{"formula": "Sc5InSb2Te4", "sg": "P1, no. 1", "xc": "SevenNet-l3i5 (machine-learned potential)", "volume [Å³ per atom]": 26.9}
{"formula": "Ga-Al compound Ga2Al3", "sg": "R-3m, no. 166", "case": "(10-11) surface plane, film 10.0 angstroms in thickness", "xc": "HISS", "remark": "doubtful: it includes the strain energy of another functional's geometry", "surface energy [J/m²]": 0.78}
{"formula": "Zr3CP(100) slab", "sg": "Cmcm, no. 63", "case": "film 3.4 angstroms in thickness", "xc": "BLYP", "remark": "doubtful: it includes the strain energy of another functional's geometry", "surface energy [J/m²]": 1.63}
{"formula": "Bi2O2S (bismuth oxysulfide)", "sg": "Pnnm, no. 58", "case": "(001) surface plane, film 9.5 angstroms in thickness", "xc": "vdW-DF3-opt1", "remark": "doubtful: it includes the strain energy of another functional's geometry", "surface energy [J/m²]": 0.91}
{"formula": "Mg4Ir2GeSi", "sg": "P-6m2, no. 187", "case": "substitutional arsenic on the germanium site (As_Ge), 1 out of 4", "xc": "LDA+SOC", "remark": "doubtful: it includes the strain energy of another functional's geometry", "substitution energy [eV]": -0.02}
{"formula": "PdPt11Te6", "sg": "Cm", "case": "middle pair", "xc": "DFT-r2SCAN", "remark": "doubtful: the cells may differ in a second way, such as a distortion that only some of them made, so their differences needn't come from the stated change", "interaction energy of the pair (negative for attraction) [eV]": 0.246}
{"formula": "palladium zirconium arsenide (PdZrAs2)", "case": "(100) thin film, thickness ≈ 8 Å, indices referred to the ordered cell", "xc": "DFT-PBEsol", "lattice constant a [Å]": 3.863, "lattice constant b [Å]": 9.186, "mean distance to the nearest neighbour [Å]": 2.590, "height between the outermost atoms [Å]": 6.197}
{"formula": "strontium lead selenide (SrPb2Se3)", "sg": "Immm, no. 71", "xc": "DFT-r2SCAN", "hole mass (harmonic mean over directions) [m_e]": 0.271}
{"formula": "WGe2 (tungsten digermanide)", "sg": "I4/mmm, no. 139", "case": "substitutional antimony on the tungsten site (Sb_W), 1 out of 9", "xc": "DFT-r2SCAN", "density of states within about 0.4 eV of the Fermi level [states/eV per atom]": 0.281}
{"formula": "calcium indium oxide (Ca3InO)", "sg": "Pm-3m, no. 221", "case": "substitutional sodium on the calcium site (Na_Ca), with 8.33% sodium", "xc": "DFT-r2SCAN", "remark": "doubtful: the k-mesh, or the interpolation on it, may be too coarse", "mean distance from the doped site to its 2 nearest neighbours [Å]": 2.710}
{"formula": "magnesium cadmium selenide (MgCd2Se3)", "sg": "C2/m, no. 12", "case": "(110) surface plane, film 11.2 angstroms in thickness", "xc": "DFT-HSE06", "surface energy [J/m²]": 0.39}
{"formula": "V-W compound V2W", "sg": "C2/m, no. 12", "xc": "N12", "volume [Å³ per atom]": 14.0}
{"formula": "ilmenite-type MgGeO3", "sg": "R-3", "case": "Au substituting for Mg, 1 in 8", "xc": "MN15-L", "net spin moment of the cell [μB]": 1, "largest spin moment on one atom [μB]": 0.536}
{"formula": "titanium nickel silicide (TiNi2Si2)", "sg": "P4/nmm, no. 129", "case": "(100) surface plane, film 7.1 angstroms in thickness", "xc": "DFT-PBEsol", "density of states within about 0.2 eV of the Fermi level [states/eV per atom]": 0.713}
{"formula": "CoAu2In2", "sg": "P3m1", "case": "Li substituting for Au (11-fold site), 1 in 12", "xc": "DFT-HSE06", "density of states within about 0.4 eV of the Fermi level [states/eV per atom]": 0.244, "largest spin moment on one atom [μB]": 2.047}
{"formula": "Sr-Ag-Cu-Bi compound Sr2AgCuBi2", "sg": "Amm2, no. 38", "xc": "DFT-PBEsol", "volume [Å³ per atom]": 28.1}
{"formula": "strontium tin selenide (Sr5SnSe6)", "sg": "C2/m, no. 12", "case": "(010) surface plane, film 13.1 angstroms in thickness", "xc": "SevenNet-0 (machine-learned potential)", "surface energy [J/m²]": 0.53}
{"formula": "BaFe2P2O8", "sg": "R-3, no. 148", "case": "substitutional germanium on the phosphorus site (Ge_P), 1 out of 8", "xc": "vdW-DF-cx", "remark": "doubtful: the result may have an error that comes from the set-up or the analysis", "calculated widest gap near the Fermi level [eV]": 0.211, "experiment": "undoped BaFe2P2O8 (R-3): optical gap = 1.5 eV (optical spectroscopy)"}
{"formula": "Mg4Ag2Cu", "sg": "R-3m", "case": "neutral Ag vacancy, 28-atom cell", "xc": "r2SCAN-L", "density of states within about 0.4 eV of the Fermi level [states/eV per atom]": 0.340}
{"formula": "Ti4TaV3C4", "sg": "R3m", "case": "Mg substituting for Ti (site 2 of 2), 1 in 8", "xc": "vdW-DF-C09", "remark": "doubtful: it includes the strain energy of another functional's geometry", "substitution energy [eV]": 2.00}
{"formula": "ZrO2 (zirconia)", "sg": "P4_2/nmc, no. 137", "case": "substitutional rhenium on the zirconium site (Re_Zr), 1 out of 16", "xc": "MS-PBEl", "net spin moment of the cell [μB]": 0.999, "largest spin moment on one atom [μB]": 0.819}
{"formula": "Pd-Ni compound Pd2Ni3", "sg": "R-3m, no. 166", "xc": "vdW-DF2", "density of states within about 0.2 eV of the Fermi level [states/eV per atom]": 1.552, "spin polarisation near the Fermi level [%]": -65.96, "largest spin moment on one atom [μB]": 0.703}
{"formula": "Rb4AlIn2GaAs4O2", "sg": "P1, no. 1", "xc": "DFT-r2SCAN", "remark": "doubtful", "hole mass (harmonic mean over directions) [m_e]": 0.430}
{"formula": "Sc-Zr-Pt-Pd compound ScZrPtPd", "sg": "F-43m, no. 216", "case": "(110) surface plane, film 7.0 angstroms in thickness", "xc": "DFT-r2SCAN", "density of states within about 0.2 eV of the Fermi level [states/eV per atom]": 0.600}
{"formula": "Ta-Nb-W-Ru compound Ta2NbWRu2", "sg": "Cmmm, no. 65", "case": "neutral tantalum vacancy (V_Ta), cell size N_atoms = 24", "xc": "r2SCAN+SOC", "density of states within about 0.4 eV of the Fermi level [states/eV per atom]": 0.430}
{"formula": "SrHfO3", "sg": "P4/mbm", "xc": "TASK", "median energy of the optical transitions [eV]": 11.23}
{"formula": "hafnium molybdenum platinum silicide (Hf2MoPtSi2)", "sg": "Pmc2_1, no. 26", "case": "(110) surface plane, film 10.1 angstroms in thickness", "xc": "SCAN+rVV10", "work function [eV]": 4.78}
{"formula": "Zn3In2Ge3N8", "sg": "Cmm2, no. 35", "case": "neutral nitrogen vacancy (V_N) (next to 3 Ge and 1 In), 32-atom simulation cell, with respect to the elemental phases", "xc": "DFT-HSE06", "remark": "doubtful: it includes the strain energy of another functional's geometry", "formation energy [eV]": 2.22}
{"formula": "Sc6AsP2Sb3", "sg": "C2/m, no. 12", "case": "neutral oxygen at an interstitial site (O_i), cell size N_atoms = 36", "xc": "DFT-r2SCAN", "largest shift of a host atom [Å]": 0.747}
{"formula": "indium sulfide (In5S7)", "sg": "C2/m, no. 12", "case": "substitutional tellurium on the sulfur site (Te_S) (site 3 of 4), 1 out of 21", "xc": "MS1", "remark": "doubtful: it includes the strain energy of another functional's geometry", "substitution energy [eV]": 0.77}
{"formula": "In4S2Se3Te", "sg": "Pm, no. 6", "case": "2D sheet, 1L", "xc": "SG4", "remark": "doubtful", "ionization potential [eV]": 5.54}
{"formula": "InGaP2", "sg": "P-4m2", "case": "Si substituting for P (next to 4 In), 1 in 12", "xc": "DFT-r2SCAN", "substitution energy [eV]": 1.83}